formula & space group & system & functional & remark & result & observed \\
\hline
delafossite CuLaO$_2$ & - & - & HSE06 & - & calculated least direct gap 3.95 eV & - \\
C$_3$Hf$_4$Pb$_2$ & R-3m, #166 & - & r²SCAN & - & formation energy -0.81 eV/atom & - \\
HfSi$_2$Ta$_3$ & Cmmm, #65 & (1 3 1) slab & r²SCAN & - & surface energy 2.61 J/m2 & - \\
Fe8BeBAs4 & I422 & - & r²SCAN & - & largest atomic moment 2.51 μB; magnetisation 1.29 T; size of the spin polarisation at Fermi level 46 %; lead of parallel spins over the best other order 13 meV per magnetic atom & - \\
CoGa$_3$ & P4$_2$/mnm, #136 & - & r²SCAN & - & density 7.28 g/cm³; energy above competing phases -31 meV/atom; cohesive energy 3.50 eV/atom; states at Fermi level 0.20 per eV per atom & - \\
BaRuSbSc$_2$ & I4/mmm, #139 & - & r2SCAN+rVV10 & - & density 5.73 g/cm³; cohesive energy 4.93 eV/atom; states at Fermi level 0.189 per eV per atom & - \\
Na2InGaGe4N8 & Pc & - & r2SCAN+rVV10 & - & formation energy -0.36 eV/atom & - \\
FeO$_4$V & P-1, #2 & - & r2SCAN+U & - & largest atomic moment 3.86 μB; magnetisation 0.00 T; lead of parallel spins over the best other order -11 meV per magnetic atom & - \\
BeGeN$_2$ & Pna2$_1$, #33 & - & r2SCANh & - & calculated band gap 5.01 eV & BeGeN2 (Pmc21): band gap = 4.9 eV (powder, diffuse reflectance) \\
ZnGa2SiAs4 & I-42m & (102) surface & the study of adsorption in HSE06+D4 (starting from r2SCAN's structures) & - & adsorption energy of O by HSE06+D4 0.39 eV; adsorption energy of S by HSE06+D4 -0.25 eV; adsorption energy of O less that of S by HSE06+D4 0.64 eV & - \\
Cu$_3$O & I-4m2, #119 & - & r²SCAN & - & density 7.09 g/cm³; energy above competing phases 133 meV/atom; cohesive energy 3.88 eV/atom; states at Fermi level 0.18 per eV per atom & - \\
HfN$_6$Ta$_2$Th & Pmc2$_1$, #26 & - & r²SCAN & - & magnetic moment 0.00 μB/atom & - \\
CdMg$_2$O$_3$ & P-3m1, #164 & (10-12) slab & the study of adsorption in HSE06+D4 (starting from r2SCAN's structures) & at this coverage & adsorption energy of H by HSE06+D4 0.34 eV & - \\
Be$_4$KP$_3$ & R-3m, #166 & - & r²SCAN & - & formation energy -0.42 eV/atom & - \\
CaPb2O3 & Pnma & - & r2SCAN+rVV10 & - & density 7.39 g/cm³; energy above competing phases 56 meV/atom; cohesive energy 4.71 eV/atom & - \\
YPa3Pt4 & P-1 & - & r²SCAN & - & bulk modulus 129 GPa & - \\